First-principles data

r2SCAN+SOC run on ordered InTe₀.₂₅S₀.₇₅ (space group Pm) (remark: doubtful: the k-points may have missed a band edge, or a crossing of bands) finished: calculated largest energy gap near the Fermi level = 1.435 eV, calculated electronic gap between occupied and empty levels = 1.435 eV
CAM-B3LYP run on GaInBAs₃ (space group Imm2), P(As) (next to 2 B), 1 out of 15 finished: calculated largest energy gap near the Fermi level = 3.274 eV, calculated electronic gap between occupied and empty levels = 3.274 eV
PBEsol run on HgCd₂Te₃ (space group P-4m2), neutral Va(Cd) (site 2 of 3), supercell size: 24 atoms (remark: doubtful) finished: calculated largest energy gap near the Fermi level = 0.236 eV
DD-r2SCANH run on CuBS₂ (space group I-42d) finished: calculated largest energy gap near the Fermi level = 2.816 eV, calculated electronic gap between occupied and empty levels = 2.816 eV [expt.: optical gap 3.61 eV (at an unstated temperature, by diffuse reflectance, on a powder)]
HSE06+D3(BJ) run on ordered In₀.₃₇₅Ga₀.₆₂₅Te₀.₅Se₀.₅ (space group Pm), As(Se) (site 4 of 4), 1 out of 8 finished: calculated largest energy gap near the Fermi level = 0.704 eV, calculated electronic gap between occupied and empty levels = 0.000 eV
r2SCAN0 run on K2NiF4-type dicalcium silicate finished: calculated largest energy gap near the Fermi level = 7.261 eV, calculated electronic gap between occupied and empty levels = 7.261 eV
WC run on ordered Sn₀.₂₅Ge₀.₅Si₀.₂₅O₂ (space group P2/m), In(Ge), 1 out of 8 finished: calculated largest energy gap near the Fermi level = 1.644 eV, calculated electronic gap between occupied and empty levels = 0.000 eV
HSE06 run on AlIn₆Sb₇ (space group I-4m2) finished: calculated largest energy gap near the Fermi level = 0.486 eV, calculated electronic gap between occupied and empty levels = 0.486 eV